Q: What does r2SCAN give for La1 Ni1 O4 Sr1 [No. 107]?
A: The lattice parameter along the a axis is 3.822 Å and the c-axis lattice parameter is 12.37 Å.

Q: What does r2SCAN give for a Sb-for-Cu substitution in Cu1 La1 O3 [No. 167] (1 in 8)?
A: The lattice parameter along the a axis is 5.551 Å, the c-axis lattice parameter is 13.31 Å, the mean distance between the dopant and its 6 nearest neighbours is 1.962 Å and the volumetric strain based on volume per atom is 3.366 %.

Task: estimate the r2SCAN result for Ni4 Pd4 Rh1 [No. 139].
Answer: lattice parameter along the a axis 8.007 Å, c-axis lattice parameter 3.672 Å, theoretical density 10.77 g/cm³, mean nearest-neighbour (NN) spacing 2.599 Å and minimum interatomic distance 2.598 Å

Task: estimate the r2SCAN result for an Au-for-Ni substitution in Ag1 Cu2 Ni1 [No. 123] (1 in 8).
Answer: lattice parameter along the a axis 2.738 Å, c-axis lattice parameter 6.865 Å, mean distance between the dopant and its 12 nearest neighbours 2.625 Å and volumetric strain based on volume per atom 1.956 %

Q: What does r2SCAN give for a Sc-for-Lu substitution (site 2 of 2) in Lu2 Nb1 O8 Ta1 [No. 3] (1 in 4)?
A: The lattice parameter along the a axis is 4.974 Å, the b is 5.649 Å, the c-axis lattice parameter is 5.180 Å, the mean distance between the dopant and its 8 nearest neighbours is 2.368 Å and the volumetric strain based on volume per atom is 2.415 %.

Q: What does HSE06 give for a S-for-Cl substitution (next to 3 K, 1 Rb and 2 Tl) in Cl4 K2 Rb1 Tl1 [No. 10] (1 in 16)?
A: The lattice parameter along the a axis is 7.912 Å, the b is 4.556 Å, the c-axis lattice parameter is 7.937 Å, the mean distance between the dopant and its 6 nearest neighbours is 3.225 Å and the volumetric strain based on volume per atom is -0.200 %.

Task: estimate the r2SCAN result for Al1 As3 In3 P1 [No. 25].
Answer: lattice parameter along the a axis 4.191 Å, b 4.206 Å, c-axis lattice parameter 11.91 Å, theoretical density 4.960 g/cm³, mean nearest-neighbour (NN) spacing 2.551 Å and mean bond length at the In site for 4-fold coordination 2.615 Å

Task: estimate the PBEsol result for a Br-for-Se substitution (next to 2 Cu and 3 Sc) in Cu1 Sc1 Se2 [No. 10] (6.25% Br).
Answer: lattice parameter along the a axis 6.259 Å, b 3.853 Å, c-axis lattice parameter 6.623 Å, mean distance between the dopant and its 5 nearest neighbours 2.958 Å and volumetric strain based on volume per atom -0.212 %

Task: estimate the r2SCAN result for a Pb-for-Li substitution in Li2 Na2 O4 Ru1 [No. 12] (1 in 6) (remark: not the ground state).
Answer: lattice parameter along the a axis 10.65 Å, b 3.171 Å, c-axis lattice parameter 7.519 Å, mean distance between the dopant and its 4 nearest neighbours 2.248 Å and volumetric strain based on volume per atom 6.495 %

Task: estimate the PBEsol result for O8 Ta2 Zn3 [No. 15].
Answer: lattice parameter along the a axis 8.848 Å, b 8.409 Å, c-axis lattice parameter 9.498 Å and conventional-cell β 116.0 deg
As measured, it has a = 9.499, b = 8.411, c = 8.881 Å (single crystal, single-crystal X-ray diffraction, on the paper's own axes).

Q: What does r2SCAN give for a Sr-for-K substitution in K1 Na1 Nb2 O6 [No. 6] (1 in 4)?
A: The lattice parameter along the a axis is 3.979 Å, the b is 3.970 Å, the c-axis lattice parameter is 7.935 Å, the mean distance between the dopant and its 12 nearest neighbours is 2.770 Å and the volumetric strain based on volume per atom is -1.552 %.

Q: What does r2SCAN give for Re substituting for Mn in MnCu2In [Fm-3m] (1 in 8)?
A: The lattice parameter along the a axis is 6.163 Å, the mean distance between the dopant and its 8 nearest neighbours is 2.663 Å and the volumetric strain based on volume per atom is -0.216 %.

Q: What does r2SCAN give for Ge substituting for B (next to 2 P and 2 Sb) in B4P2AsSb [Pmm2] (1 in 16)?
A: The lattice parameter along the a axis is 3.393 Å, the b is 6.862 Å, the c-axis lattice parameter is 4.836 Å, the mean distance between the dopant and its 4 nearest neighbours is 2.370 Å and the volumetric strain based on volume per atom is 3.425 %.

Task: estimate the r2SCAN result for Ag1 La1 Pt4 [No. 216].
Answer: lattice parameter along the a axis 7.637 Å

Task: estimate the r2SCAN result for Ca substituting for Nb in fergusonite YNbO4 [C2/c] (1 in 8).
Answer: lattice parameter along the a axis 7.165 Å, b 11.03 Å, c-axis lattice parameter 5.160 Å, mean distance between the dopant and its 4 nearest neighbours 2.231 Å and volumetric strain based on volume per atom 1.903 %

Q: What does HSE06 give for S1 Se5 Zn6 [No. 25]?
A: The lattice parameter along the a axis is 4.000 Å, the b is 12.00 Å and the c-axis lattice parameter is 5.648 Å.